Calculations on Ga3 Rb1 S5 (space group P2₁/c) with r²SCAN+rVV10 yield a G of 11.7 GPa, an E-modulus of 29.9 GPa, a Poisson's ratio (μ) of 0.28, a theoretical density of 3.40 g/cm^3, a modulus of hydrostatic compression of 20.6 GPa and a universal anisotropy index A^U of 3.7. Calculations on Gd1 Mn1 Rb1 Te3 (space group Cmcm) with r²SCAN+rVV10 yield a spacing between the uppermost valence band and the next one of like spin of 0.00 eV. Calculations on Mn2 Se4 Tl2 V1 (space group C2/m) with r2SCAN meta-GGA yield a spacing between the uppermost valence band and the next one of like spin of 0.07 eV. With r²SCAN+rVV10, we obtain for C₁₈H₁₈CuN₈O₁₆ (space group P-1) an effective mass of electrons in the [01−1] direction of 8.5 m₀. With HSE06 hybrid DFT, we obtain for F2 Hg1 I1 Rb1 (space group P2₁/m) a computed E_gap of 3.34 eV. Calculations on Sc2Ti3Co2 (space group C2/m) with r2SCAN meta-GGA yield an enthalpy of formation of -0.13 eV atom⁻¹. Measurements on Ag3 As1 O4 (P-43n) find a band gap of 1.55 eV (powder, diffuse reflectance) and an optical gap of 1.55 eV (from a Tauc plot for direct transitions, at an unstated temperature, by diffuse reflectance, on a powder). Calculations on Ag3 As1 O4 (space group R3c) with HSE06 hybrid DFT yield a computed lowest direct bandgap of 1.56 eV and a computed band gap with SOC of 1.40 eV. Calculations on Ca2 Rh3 Zr1 (space group Cmmm) with r2SCAN meta-GGA yield a Ca 3d contribution to N(EF) in states per eV per Ca atom of 0.21, a Zr 4d contribution to N(EF) in states per eV per Zr atom of 0.53 and a Rh 4d contribution to N(EF) in states per eV per Rh atom of 0.28.